DFT results

Crystal  Space group  Method  Result  expt.
CaSnB12  Fm-3m, #225  r²SCAN  CBM effective mass 0.31 m_0  -
SrPdGaSi2  I-4m2, #119  r²SCAN  average Sr Bader charge 1.35 e; average Pd Bader charge -0.78 e; average Ga Bader charge 0.15 e; average Si Bader charge -0.36 e  -
AgSn2SeS3  R-3m  r²SCAN+rVV10  band center ε_4p − E_F of occupied Se states -3.62 eV; number of electrons in occupied 3p states per S atom 4.6; band center ε_3p − E_F of occupied S states -4.01 eV  -
Cr2(PO4)3  R-3  r²SCAN+U  number of electrons in occupied 3d states per Cr atom 3.9; band center ε_3d − E_F of occupied Cr states -3.63 eV; number of electrons in occupied 3p states per P atom 1.0; band center ε_3p − E_F of occupied P states -5.56 eV; number of electrons in occupied 2p states per O atom 4.9; band center ε_2p − E_F of occupied O states -3.39 eV  -
Sc4Ru3Al  P4/mmm, #123  r²SCAN  number of electrons in occupied 3d states per Sc atom 1.8; band center ε_3d − E_F of occupied Sc states -1.95 eV; number of electrons in occupied 4d states per Ru atom 7.5; band center ε_4d − E_F of occupied Ru states -1.92 eV; number of electrons in occupied 3p states per Al atom 2.5; band center ε_3p − E_F of occupied Al states -2.40 eV  -
AgPd2S4  Fd-3m, #227  r²SCAN  ε_2 at 3 eV excluding the intraband (Drude) term 13; ε_2 at 5 eV excluding the intraband (Drude) term 3.2  -
PdGaAl2  P21/m  r²SCAN  modulus of elasticity in shear 35.5 GPa; Young's modulus 95.2 GPa; lateral contraction ratio ν 0.34; theoretical density 5.99 g cm⁻³; hydrostatic bulk modulus 88.4 GPa; A^U 2.5  -
Cs3GaAs2  P21/c, #14  r²SCAN+rVV10  V/N 39.3 Å3/atom  volume 40.30 Å³/atom (diffraction)
CsLiThTe3  Cmcm, #63  r²SCAN+rVV10  average Cs Bader charge 0.78 e; average Li Bader charge 0.87 e; average Th Bader charge 2.06 e; average Te Bader charge -1.24 e  -
BaMnF5  P212121, #19  r²SCAN+U  electron effective mass m_e* along the c direction 32 m_0; electron effective mass along b 38 m_0  -
SrAg4Si2  Cmmm, #65  r²SCAN  principal component of the electric field gradient at the strontium site 0.85 ×10²¹ V/m²; EFG asymmetry (Sr) 0.57; Sr NQCC (absolute value) 6.26 MHz; frequency of the uppermost Sr NQR line 1.01 MHz; principal component of the electric field gradient at the silicon site 2.04 ×10²¹ V/m²; EFG asymmetry (Si) 0.07  -
C16H19CrS2  P-1  r²SCAN+rVV10 shifted to the HSE06 gap  principal refractive index at 589 nm (28° from b) 1.84; n (λ = 589 nm, E at 22° to a) 1.91; principal refractive index at 589 nm (63° from b) 2.07  -